formula & symmetry & experiment & method & heat of formation [eV/atom] \\
\hline
Ca$_{7}$Ge$_{13}$Ni$_{4}$ & P4/m & - & r2SCAN & -0.53 \\
PtSi & P4/nmm & PtSi (Pnma): formation enthalpy = -120 kJ/mol (298.15 K) & r2SCAN & -0.62 \\
CuHg2Pt2O6 & C2/m & - & r2SCAN & -0.50 \\
C$_{4}$H$_{8}$ClN$_{3}$O & P2$_{1}$/c & - & r2SCAN+rVV10 & -0.38 \\
Ba$_{2}$O$_{10}$P$_{2}$U & C2/m & - & r2SCAN & -3.10 \\
B$_{2}$FeRhRu$_{4}$Sc$_{2}$ & P4/mbm & - & r2SCAN & -0.57 \\
Nb2Ni2Sn & P42/mnm & - & r2SCAN & -0.26 \\
Ir$_{4}$Ni$_{5}$Si$_{4}$ & I4/m & - & r2SCAN & -0.44 \\
AsBiK$_{2}$Yb$_{2}$ & P4mm & - & r2SCAN+rVV10 & -0.88 \\
K$_{3}$O$_{6}$OsRb$_{2}$ & C2/m & - & r2SCAN & -1.51 \\
AgSn$_{3}$Sr$_{2}$Zn$_{4}$ & P$\bar{4}$m2 & - & r2SCAN & -0.38 \\
Pt$_{5}$Sn$_{2}$ & P4/mmm & - & r2SCAN & -0.39 \\
Ag$_{2}$AlF$_{6}$Pd & P$\bar{1}$ & - & r2SCAN & -2.19 \\
CaCuGe$_{2}$Mg & I$\bar{4}$m2 & - & r2SCAN & -0.44 \\
Cd$_{2}$F$_{8}$HgSr & Pmmm & - & r2SCAN & -2.70 \\
Rb2ZnCo3F12 & P-1 & - & r2SCAN+U & -2.50 \\